First-principles data

compound; space group; case; theory; remark; highest phonon wavenumber at q = 0 (without LO–TO splitting) [cm-1]; expt.
Ag2ZnSiS3Se; No. 8; -; HSE06; without LO-TO splitting; 508; -
CaF2; No. 225; -1% [110] uniaxial strain; r2SCAN; without LO-TO splitting; 332; unstrained CaF2 (fluorite, Fm-3m): highest zone-centre phonon = 323 cm⁻¹ (single crystal, 300 K, Raman spectroscopy)